First-principles data

At the DFT (r2SCAN) level, In3AlGa2As3Sb3 in P31m shows a V/N of 28.8 A^3/atom. According to PET-MAD-S 1.6 (machine-learned potential), ZnTiBr6 in Fm-3m has a V/N of 33.2 A^3/atom. At the DFT (r2SCAN) level, magnesium orthostannate (Mg2SnO4) in C2/m (ε_[100] = +0.75%, uniaxial) shows a V/N of 11.5 A^3/atom. At the PET-OMAD-S (machine-learned potential) level, B8AsP3Sb4 in C2 shows a V/N of 14.6 A^3/atom. At the rev-vdW-DF2 level, Sn2ZrSSe5 in P3m1 shows a V/N of 25.5 A^3/atom. According to SevenNet-l3i5 (machine-learned potential), In3P2As in Immm has a V/N of 22.2 A^3/atom. According to DFT (PBEsol), Li3Dy in Fm-3m has a V/N of 24.3 A^3/atom. At the DFT (LDA) level, wurtzite copper(I) hydride ((0001) biaxial strain, ε = -1.2%) shows a V/N of 7.4 A^3/atom. In the lab, unstrained CuH (P63mc) shows a volume of 8.36 Å³/atom (diffraction). At the MACE-MPA-0 (machine-learned potential) level, strontium iridium indium oxide (Sr2IrInO6) in C2/m ((001) biaxial strain, ε = -0.75%) shows a V/N of 13.5 A^3/atom. At the PET-OMAD-S (machine-learned potential) level, niobium molybdenum arsenide (Nb3MoAs6) in Cm (at 12 GPa) shows a V/N of 16.5 A^3/atom. At the PET-OMAD-S (machine-learned potential) level, Cd4SSe2Te in Amm2 (at 2 GPa) shows a V/N of 27.6 A^3/atom. At the DFT (PBEsol) level, aluminium niobate (AlNbO4) in P2_12_12 shows a V/N of 10.1 A^3/atom. According to optPBE-vdW, intermetallic AgCu3Au3In in P-6m2 has a V/N of 16.7 A^3/atom. According to DFT (PBEsol), RuSn2TiBa4O12 in R-3m has a V/N of 14.1 A^3/atom. At the HSEsol level, A15 IrTi3 in Pm-3n shows a V/N of 15.1 A^3/atom. In the lab, it shows a volume of 15.64 Å³/atom (diffraction). At the HSE03 level, intermetallic NbTa2W5 in Pm shows a V/N of 16.5 A^3/atom. According to HSE06+D3, titanium tin platinum sulfide (TiSnPtS6) in R3 ((0001) biaxial strain, ε = -1%) has a V/N of 20.8 A^3/atom. At the DFT (PBEsol) level, hafnium tungsten titanium silicide (HfWTi2Si4) in Pmm2 (at 3 GPa) shows a V/N of 14.9 A^3/atom. According to DFT (r2SCAN), intermetallic TaNi2Zn3 in P4/mmm has a V/N of 12.9 A^3/atom. At the PET-MAD-S 1.6 (machine-learned potential) level, La3RhCd3Sn2 in P-62m shows a V/N of 26.4 A^3/atom. At the hybrid DFT (HSE06) level, calcium magnesium titanium oxide (CaMgTi4O10) in Amm2 (ε_[001] = +1%, uniaxial) shows a V/N of 14.0 A^3/atom. At the DFT (r2SCAN) level, V2WFe in Fm-3m shows a V/N of 13.0 A^3/atom. At the MACE-MPA-0 (machine-learned potential) level, Al2PdIr2MnTi2 in P-4m2 ((001) biaxial strain, ε = +2.4%) shows a V/N of 14.4 A^3/atom. According to DFT (r2SCAN), tantalum tungsten silicide (TaWSi2) in R-3m has a V/N of 16.2 A^3/atom. At the DFT (r2SCAN) level, gallium niobate (GaNbO4) in C2/m (ε_[100] = +0.75%, uniaxial) shows a V/N of 12.5 A^3/atom. As measured, unstrained GaNbO4 (C2) has a volume of 12.59 Å³/atom (diffraction). At the DFT (PBEsol) level, Ag3SnTe4 in Pmn21 shows a V/N of 31.5 A^3/atom. According to DFT (PBEsol), CaOF in C2/m has a V/N of 12.9 A^3/atom. At the SG4 level, In7N2P5 in I-4m2 shows a V/N of 22.1 A^3/atom. According to PET-MAD-S 1.6 (machine-learned potential), intermetallic Y2IrPd3 in R-3m (at 4 GPa) has a V/N of 17.9 A^3/atom. According to SevenNet-0 (machine-learned potential), HfLaNO2 in Imma (at 2.5 GPa) has a V/N of 13.8 A^3/atom. According to DFT (PBEsol), intermetallic TiCr5Al2 in P-4m2 has a V/N of 12.4 A^3/atom. At the DFT (r2SCAN) level, lead zirconium oxide (Pb2Zr3O8) in C2/m ((010) biaxial strain, ε = +1%) shows a V/N of 16.2 A^3/atom.